DFT results

| Compound | Space group | Case | expt. | Theory | Remark | Volume [Å³ per atom] |
|---|---|---|---|---|---|---|
| La3HfSc2Ga6 | Cmmm | - | - | vdW-DF2 | - | 24.3 |
| NbMoS4 | #38 | - | - | GFN1-xTB (tight binding) | doubtful: it relaxed to a cell whose proportions differ from the given one's by over 8% | 16.7 |
| InGa5P4As2 | P3m1 | - | - | PET-OMat-S (machine-learned potential) | - | 22.7 |
| Zr2N2Se | P63/mmc | at 8 GPa | - | LDA | - | 14.0 |
| MgP | #189 | - | - | PET-MAD-S 1.6 (machine-learned potential) | - | 18.8 |
| Ag2AlBS4 | I-4 | -0.75% biaxial strain in the (001) plane | - | PBEsol | - | 18.0 |
| Cu2InAlSe4 | I-4 | - | - | PBEsol | - | 22.6 |
| TaCuGe2 | #129 | - | - | r²SCAN+SOC | - | 15.1 |
| epsilon-TaN | #189 | - | volume = 11.34 Å³/atom (diffraction) | PET-OMat-S (machine-learned potential) | - | 11.6 |
| Rh2O3(II)-type Al2O3 | - | - | Al2O3 (R-3c): volume = 8.50 Å³/atom (diffraction) | r2SCAN | - | 8.3 |
| chalcopyrite BeGeN2 | - | - | - | HSE06 | - | 9.1 |
| FeCoPd2P2 | #115 | - | - | optB88-vdW | - | 12.9 |
| AlVO4 | P2/c | - | - | vdW-DF3-opt2 | - | 9.2 |
| Ta2Fe2MoNi | #12 | - | - | PBEsol | - | 13.4 |
| ordered ZnS0.25Se0.75 | #121 | +2% strain applied along the [001] axis | - | Stillinger-Weber (force field) | - | 22.2 |
| AuSn | I4/mmm | - | AuSn (P63/mmc): volume = 22.35 Å³/atom (diffraction) | PET-OMAD-S (machine-learned potential) | - | 22.7 |